| formula | space group | case | method | remark | result | expt. |
|---|---|---|---|---|---|---|
| monoclinic Nb3Ta2HfC6 | Cm, monoclinic | (100)-plane biaxial strain: -1.5% | DFT (PBE) | - | calculated bandgap 0.00 eV | - |
| trigonal hafnium(IV) telluride | P-3m1, trigonal | - | rev-vdW-DF2 | - | enthalpy of formation -0.82 eV/atom | - |
| HfNbGe4 | F222 | +1.5% biaxial strain in the (001) plane | DFT (PBE) | - | lattice parameter a 5.239 Å; cell length b 8.965 Å; cell parameter along the c axis 8.972 Å; density 8.857 g/cm3; mean nearest-neighbor separation 2.693 Å; shortest Ge nearest-neighbour distance 2.682 Å | - |
| Ruddlesden–Popper Ta2SrLi2O7 | I4/mmm, tetragonal | (001)-plane biaxial strain: +2.4% | SevenNet-l3i5 (machine-learned potential) | - | strain energy 14.32 meV atom⁻¹; mean in-plane stress σ_∥ (positive = tensile) 7.622 GPa | - |
| rhombohedral Hg2TeS | R-3m, rhombohedral | - | DFT (PBE) | - | density 9.195 g/cm3; mean nearest-neighbor separation 2.889 Å; lattice parameter a 4.113 Å; cell parameter along the c axis 20.74 Å; ⟨d_NN⟩ (Hg site, 6-fold coordination) 2.940 Å | - |
| tetragonal ZnLi2O4 | I41/amd, tetragonal | - | DFT (PBEsol) | - | min. optical phonon freq. at Γ (imag. as negative) -87.28 cm^-1 | - |
| V3Ni2Si | Fd-3m | - | DFT (PBE) | - | volume 12.5 Å³ per atom | - |
| trigonal Pt4S3Se5 | P3m1, trigonal | [0001]–[1-100] shear strain: +4.5% | optB88-vdW | - | calculated bandgap 0.00 eV | - |
| tetragonal SnAl2SrO6 | P4/mmm, tetragonal | - | DFT (PBEsol) | - | enthalpy of formation -2.40 eV/atom | - |
| diamond-cubic Ge | Fd-3m | - | DFT (LDA) | - | volume 22.2 Å³ per atom | volume 22.63 Å³/atom (298 K, diffraction) |
| trigonal PbSi5C5Sn | P3, trigonal | - | PET-OMat-S (machine-learned potential) | - | C44 89.11 GPa; ν_H 0.209; longitudinal wave velocity of the polycrystalline aggregate 7.202 km s⁻¹; transverse sound velocity v_t of the polycrystalline aggregate 4.370 km s⁻¹; elastic Debye temperature θ_D 602.2 K | - |
| monoclinic FeTm3Si3 | C2/m, monoclinic | - | DFT (PBE) | - | enthalpy of formation -0.75 eV/atom | - |
| rock-salt vanadium(IV) carbide | - | - | DFT (PBEsol) | - | volume 8.7 Å³ per atom | volume 9.14 Å³/atom (diffraction) |
| orthorhombic Al2Zn3Ge3N8 | Cmm2, orthorhombic | - | DFT (PBEsol) | - | lattice parameter a 6.367 Å; cell length b 6.371 Å; cell parameter along the c axis 8.907 Å; density 5.332 g/cm3; mean nearest-neighbor separation 1.857 Å; shortest Al nearest-neighbour distance 1.794 Å | - |
| rhombohedral Nb2Ti2ZrN5 | R3m, rhombohedral | under uniaxial strain of -1.2% in the [0001] direction | LAK | - | calculated bandgap 0.00 eV | - |
| cubic Pb2Lu2O7 | Fd-3m, cubic | - | DFT (PBEsol) | - | density 10.07 g/cm3; mean nearest-neighbor separation 2.187 Å; lattice parameter a 10.50 Å; ⟨d_NN⟩ (Pb site, 6-fold coordination) 2.154 Å | - |
| rhombohedral Ru4GeSi3 | R3, rhombohedral | under uniaxial strain of +3% in the [0001] direction | SCAN | - | calculated smallest valence-to-conduction band gap at the same k-point 0.298 eV | - |
| trigonal AlScBN3 | P3m1, trigonal | - | SevenNet-l3i5 (machine-learned potential) | - | volume 10.3 Å³ per atom | - |
| cubic In3Li | Pm-3m, cubic | - | DFT (PBEsol) | - | density 6.493 g/cm3; mean nearest-neighbor separation 3.167 Å; lattice parameter a 4.479 Å; ⟨d_NN⟩ (Li site, 12-fold coordination) 3.167 Å | - |
| trigonal GeGa2Sb2S7 | P3m1, trigonal | - | r2SCAN+rVV10 | - | calculated bandgap 0.50 eV | - |
| cubic calcium dichloride | Fm-3m, cubic | (001) plane strained biaxially by +3%, remaining dimensions unchanged | HSE06+D3(BJ) | - | calculated smallest valence-to-conduction band gap at the same k-point 6.180 eV | unstrained CaCl2 (Pnnm): band gap 10.5 eV (single crystal, XPS and quantum yield) |
| TiNiCu | I4mm | +1% uniaxial strain along [110] | vdW-DF2 | - | volume 13.9 Å³ per atom | - |
| cubic carbon | Fd-3m, cubic | (110) plane strained biaxially by +3%, remaining dimensions unchanged | DFT (PBE) | - | mean nearest-neighbor separation 1.562 Å; shortest C nearest-neighbour distance 1.562 Å; distance from C to its farthest first-shell neighbor 1.593 Å | - |
| orthorhombic Zn2CuNi | Pmmm, orthorhombic | (010)-plane biaxial strain: -1.2% | DFT (PBE) | without LO-TO splitting | highest Γ-point phonon frequency 229 cm^-1 | - |
| tetragonal HfSeN2S | I-4m2, tetragonal | - | DFT (PBEsol) | doubtful | cell parameter along the c axis 11.87 Å; ⟨d_NN⟩ (Hf site, 4-fold coordination) 2.064 Å | - |
| tetragonal Mo2Pb3O7 | I4/mmm, tetragonal | - | DFT (PBE) | - | electronic density of states near the Fermi level (within about 0.4 eV) 0.425 states/eV per atom | - |
| rock-salt caesium fluoride | - | external pressure of 3 GPa | DFT (PBEsol) | - | average electron effective mass 0.56 mₑ | - |
| orthorhombic TiWO4 | Cmmm, orthorhombic | external pressure of 5 GPa | DFT (PBEsol) | - | distance from Ti to its farthest first-shell neighbor 1.974 Å; volumetric strain -1.854 % | - |
| orthorhombic Zr3NbN4 | Cmmm, orthorhombic | - | PET-OMat-S (machine-learned potential) | - | enthalpy of formation -1.60 eV/atom | - |
| hexagonal VMoS4 | P-6m2, hexagonal | - | rev-vdW-DF2 | - | enthalpy of formation -1.04 eV/atom | - |
| Sr2PbHfO6 | P4/mmm | - | revPBE | - | calculated bandgap 0.79 eV | - |
| trigonal SbGaN2 | P3m1, trigonal | - | rSCAN | doubtful: the gap is so narrow that the bands may be inverted | average electron effective mass 0.76 mₑ | - |